Computed values

Formula; Symmetry; System; Functional; Remark; Result; experiment
SnGeSi₂O₈; Imm2; -; optB88-vdW; -; hole effective mass m_h* harmonically averaged over directions 1.466 mₑ; -
Sc₃BSn; Pm-3m; -; DFT-PBEsol; -; "longitudinal acoustic velocity (polycrystalline average) 6.447 km s⁻¹; polycrystalline shear wave velocity 4.041 km s⁻¹; θ_D from elastic constants 492.5 K"; -
Sr₂TiPbO₆; I4/m; -; DFT-r2SCAN; doubtful: it includes the strain energy of another functional's geometry; enthalpy of formation -2.7 eV per atom; -
TiO₂ (titanium dioxide); Fd-3m; -; DFT-PBE; doubtful; hole effective mass m_h* harmonically averaged over directions 1.232 mₑ; TiO2 (anatase, I41/amd): hole mass 0.8 m_e (298 K)
ZnBi₂SnO₆; R3; -; MACE-MPA-0 (machine-learned potential); -; mean atomic volume 14 Å³ per atom; -
TiNbI₈; C2; -; DFT-r2SCAN; -; total magnetic moment per atom 0.1 μB/atom; -
Tl₃ClBr₂; P-6m2; +1.12% shear strain between [0001] and [1-100]; DFT-PBEsol; -; calculated lowest direct bandgap 1.644 eV; -
CuF₂ (copper(II) fluoride); Pbca; +1% uniaxial strain along [100], other dimensions held; r2SCAN+D3(BJ); -; "largest local magnetic moment (spin contribution) 0.742 Bohr magnetons; total energy per atom referenced to zero strain 0.436 meV per atom; σ (uniaxial, tension positive) 1.287 GPa"; unstrained CuF2 (monoclinic distorted rutile, P21/c): ordered moment 0.75 μB (for Cu, neutron powder diffraction)
SnZrSe₄; I-4; on the lattice of SnGeSe4; DFT-r2SCAN; -; "mean nearest-neighbour (NN) spacing 2.537 angstrom; mean bond length between the Zr site and its 4 nearest neighbours 2.543 angstrom"; -
MgCd5Se6; P3m1; -; DFT-PBEsol; -; calculated lowest direct bandgap 0.736 eV; -
CaPbAl₄Se₈; P422; -; PET-MAD-S 1.6 (machine-learned potential); -; enthalpy of formation -1.2 eV per atom; -
ScCu₂GaO₄; P-3m1; +3% biaxial strain in the (0001) plane, other dimensions held; DFT-PBE; doubtful; "hole effective mass m_h* harmonically averaged over directions 2.960 mₑ; total energy per atom referenced to zero strain 17.55 meV per atom"; -
marcasite iron(II) disulfide; -; -; GW (G0W0@PBE); -; calculated lowest direct bandgap 0.925 eV; -
MgCd₄ZnS₆; P3m1; +1.2% biaxial strain in the (10-10) plane; DFT-r2SCAN; -; average electron effective mass 0.19 mₑ; -
Al₂SeS; P-6m2; +2.25% biaxial strain in the (0001) plane; revPBE+D3(BJ); -; mean atomic volume 23 Å³ per atom; -
Na₃Cr₂SbO₆; C2/m; -; PBE+U; -; largest local magnetic moment (spin contribution) 3.720 Bohr magnetons; -
NaMnAs; P4/nmm; -; LDA+U; -; largest local magnetic moment (spin contribution) 4.230 Bohr magnetons; ordered moment 4.01 μB (powder, for Mn, 14 K, neutron diffraction)
B2 IrAl; Pm-3m; -; PET-OMAD-S (machine-learned potential); without LO-TO splitting; highest phonon wavenumber at q = 0 (without LO–TO splitting) 286 cm⁻¹; -
La₂Lu₂Si₃; P-6m2; at 1.5 GPa; DFT-r2SCAN; -; "unit cell dimension a 4.633 angstrom; c 11.23 angstrom; calculated density 5.664 g cm⁻³; mean nearest-neighbour (NN) spacing 2.734 angstrom; average distance from the Lu site to its first coordination shell 2.849 angstrom"; -
CdO (cadmium oxide); P4₂/mnm; -; PET-OMAD-S (machine-learned potential); -; mean atomic volume 17 Å³ per atom; CdO (Fm-3m): volume 12.94 Å³/atom (diffraction)
SrAuAs; P6₃/mmc; +3% biaxial strain in the (10-10) plane, other dimensions held; DFT-PBE; -; lowest zone-center optical phonon frequency (negative if imaginary) 40.20 cm⁻¹; -
Sn₃GeO₄; Cm; -; LAK; -; calculated E_gap 0.8 eV; -
PtCuAl₂; P2/m; +3% biaxial strain in the (001) plane; DFT-PBEsol; -; "first-shell Pt bond distance (max.) 2.916 angstrom; strain along the (001) plane normal -2.359 %"; -
osbornite (titanium nitride); -; +1% uniaxial strain along [001]; r2SCAN+D3(BJ)-ATM; -; lowest zone-center optical phonon frequency (negative if imaginary) 501.1 cm⁻¹; -
Nb3Ru8Al; R3m; -; DFT-r2SCAN; -; mean atomic volume 15 Å³ per atom; -
GeSi₇; P-43m; -2.25% biaxial strain in the (001) plane, other dimensions held; DFT-PBE; -; "total energy per atom referenced to zero strain 13.98 meV per atom; average in-plane stress (tensile positive) -5.029 GPa"; -
cubic aluminum arsenide; -; -; DFT-PBEsol; -; "unit cell dimension a 5.682 angstrom; calculated density 3.690 g cm⁻³; mean nearest-neighbour (NN) spacing 2.460 angstrom"; a = 5.656 Å (zinc blende), density 3.76 g/cm³ (zincblende, calculated from lattice parameter)
NaCl-type sodium bromide; -; at 3 GPa; PBE+D3; -; calculated lowest direct bandgap 4.522 eV; NaBr (Fm-3m) at ambient pressure: band gap 7.1 eV
BiSbSeTe2; -; sheet, +2% biaxial strain in its plane; r2SCAN+D3(BJ); doubtful; ionisation energy 5.4 eV; -
Ge3Sn3N8; P-6; -; DFT (LDA); doubtful; hole effective mass m_h* harmonically averaged over directions 2.291 mₑ; -
LiZnAsO₄; I-4; -; PET-OMat-S (machine-learned potential); -; lowest zone-center optical phonon frequency (negative if imaginary) 157.7 cm⁻¹; -
Hf₂Se₃S; -; free-standing 2D crystal, +1.6% uniaxial strain along a shortest lattice vector; DFT-PBEsol; -; in-plane strain perpendicular to the loading direction -0.317 %; -